Simulation summary

Compound, Symmetry, Case, Theory, Remark, Result, experimental value
intermetallic Co₆PtNi, P6̄m2, "ε_[112̄0] = +2%, uniaxial", DFT-PBEsol, -, calculated band gap 0.0 eV, -
MoZrCN, P4/mmm, -, AM05, -, density of states within about 0.2 eV of the Fermi level 0.459 states/eV per atom; mean Fermi velocity 6.037 10⁵ m/s, -
Cr2SbTe, P-6m2, "+2.4% biaxial strain in the (0001) plane, other dimensions held", DFT (LDA), -, density of states within about 0.2 eV of the Fermi level 0.616 states/eV per atom; mean Fermi velocity 3.293 10⁵ m/s; spin polarisation near the Fermi level 44.39 %; largest spin moment on one atom 3.281 μB, -
2H-CuInO₂, -, -, PW91, -, calculated smallest direct gap 0.598 eV, -
titanium iridium platinum boride Ti₂Ir₃Pt₃B₂, P4mm, -, DFT-PBE, -, volume 15 Å³/atom, -
barium gallium tin hydride BaGaSnH, P3m1, in the SrGaSnH lattice, MACE-MPA-0 (machine-learned potential), without LO-TO splitting, highest zone-center phonon 1144 cm-1, -
intermetallic Eu₂Re₃Os, P6₃/mmc, -, PBE+U, -, volume 19 Å³/atom, -
TlO₄Cl, F4̄3m, ε_biax = +2.25% in the (110) plane, SevenNet-l3i5 (machine-learned potential), -, volume 20 Å³/atom, unstrained TlO4Cl (F-43m): volume 18.36 Å³/atom (diffraction)
AuVO2, R-3m, -, DFT (LDA), doubtful: it relaxed to a cell whose proportions differ from the given one's by over 8%, volume 12 Å³/atom, -
4H-ZnS, -, starting from P63mc structure 2, PET-OMat-S (machine-learned potential), -, volume 20 Å³/atom, "volume 19.81 Å³/atom (4-layer polytype, diffraction)"
calcium copper phosphide CaCuP, P6₃/mmc, "(0001) in-plane biaxial strain of +1.5%, no out-of-plane cell relaxation", DFT-PBEsol, -, "density of states within about 0.2 eV of the Fermi level 0.065 states/eV per atom; energy relative to the unstrained cell 5.748 meV/atom; mean in-plane stress, positive in tension 3.500 GPa", -
cesium tantalum niobium oxide Cs₃TaNb₂O₉, P4mm, -, DFT (LDA), -, formation energy -2.9 eV/atom, -
Ti₂GeSi₃, C222, strained +5.4% in shear between [010] and [001], LAK, -, density of states within about 0.4 eV of the Fermi level 0.336 states/eV per atom; energy relative to the unstrained cell 11.11 meV/atom; shear stress 4.474 GPa, -
Re2AlB2, Cmmm, -, SevenNet-l3i5 (machine-learned potential), -, volume 11 Å³/atom, -
CoPtNiAl, Pmmm, -, DFT-PBEsol, -, magnetic moment 0.4 μB/atom, -
Sn₉Si₃O₁₆, C222, ε_biax = -3% in the (001) plane, DFT-PBEsol, doubtful, electron effective mass 0.44 m_e, -